Compound & Symmetry & Case & Theory & Remark & Work function [eV] & measured \\
\hline
TiSi & Cmmm & (100) surface, 7.2 Å film & DFT-PBE & - & 3.9 & - \\
PdNiSi₂ & P2₁ & (001) facet, 13.9 Å film & DFT-PBEsol & - & 4.7 & - \\
Ru & - & (0001) facet, 8.6 Å film & DFT-PBEsol & - & 5.3 & work function 5.51 eV ((0001) face) \\
TaS₂ & - & freestanding sheet & DFT-PBEsol & - & 6.0 & - \\
AuCu₂Sn & Cmcm & (001) facet, 8.8 Å film & PBE+D3(BJ) & - & 4.4 & - \\
PdAuSn₈ & C222 & (010) facet, 11.7 Å film & DFT-PBE & - & 4.0 & - \\
TiMo₂ & Fmmm & (001) facet, 19.7 Å film & DFT-PBEsol & - & 4.9 & - \\
Ni₂B & I4/mcm & (101) facet, 8.0 Å film & vdW-DF2 & - & 4.9 & - \\
ordered W₀.₅Mo₀.₅Si₂ & P4/mmm & (110) facet, 4.5 Å film & DFT-PBEsol & - & 4.5 & - \\
ordered NbAs₀.₅P₀.₅ & Imm2 & (010) facet, 5.1 Å film & WC & - & 4.2 & - \\
orthorhombic WTe₂ & - & freestanding sheet, 2 layers & PBE+D3(BJ) & - & 4.4 & WTe2 (Pmn21): work function 4.9 eV ((001) face, laser ARPES) \\
GaAlO3 & - & Sn substituting for Ga in a sheet, 1 in 7 & DFT-PBEsol & doubtful & 7.1 & - \\